r²SCAN predicts that In5AlP4Sb2 in P3m1 (+1.5% uniaxial strain along [1-100]) (remark: without LO-TO splitting) has a highest phonon wavenumber at q = 0 (without LO–TO splitting) of 428 cm^-1.
GGA-PBEsol gives zinc-blende HgSe in F-43m (-3% biaxial strain in the (111) plane) (remark: without LO-TO splitting) a highest phonon wavenumber at q = 0 (without LO–TO splitting) of 138 cm^-1. Experiment gives unstrained HgSe (F-43m) a highest zone-centre phonon of 133 cm⁻¹ (90 K, Raman scattering).